DFT results

Cd2 Cs5 Tl11 (#38) was studied in r2SCAN meta-GGA, where its mass density equals 7.39 g/cm3, its E_hull (compound itself excluded from the hull) equals -26 meV atom⁻¹, its cohesive energy equals 1.76 eV per atom and its total density of states (TDOS) at E_F equals 0.25 per eV per atom.
Within BEEF-vdW, NaCl-type lanthanum phosphide is found to have a computed electronic band gap of 0.07 eV.
Within r2SCAN meta-GGA, K2 Pd3 Te4 (#69) is found to have a magnetization M of 0.00 μB per atom.
Br1 Cl2 Cs1 Hg1 (#123) was studied in r2SCAN+rVV10, where its computed electronic band gap equals 0.00 eV.
Within r2SCAN+rVV10, Ag2 Hg1 S2 (#15) is found to have a mass density of 6.66 g/cm3 and a cohesive energy of 2.74 eV per atom. As measured, Ag2 Hg1 S2 (imiterite, P21/c) has a density of 7.846 g/cm³ (calculated from cell, X-ray).
Within DFT (PBE), ordered Zr₁.₅Ti₀.₅Ni (#42) is found to have a compression modulus of 123 GPa.
Within r2SCAN meta-GGA, MoSi2-type FeAl2 (I4/mmm) is found to have a magnetization M of 0.00 μB per atom.
Cl8 Mn3 Na2 (#166) was studied in DFT (PBE), where its volume per atom equals 24.7 Å³/atom. In experiments on Cl8 Mn3 Na2 (R-3m), the volume is 24.19 Å³/atom (diffraction).
Within HSE06 hybrid DFT, Cd1 La2 O4 (#12) is found to have a computed electronic band gap of 3.74 eV.
Y2MnCrO6 (P21/c) was studied in r2SCAN+U, where its volume per atom equals 11.1 Å³/atom.
Within r2SCAN+U, Mn5 O12 Ti3 (#1) is found to have a computed direct band gap of 1.35 eV.
Within r2SCAN meta-GGA, Mn6PtAu2 (Immm) is found to have a highest magnetic moment on any atom of 3.95 μB, a magnetisation μ_0M of 0.00 T, a spin polarization ratio at the Fermi energy (absolute value) of 0.0 % and a FM stabilisation energy against the most favourable competing order of -363 meV per magnetic atom.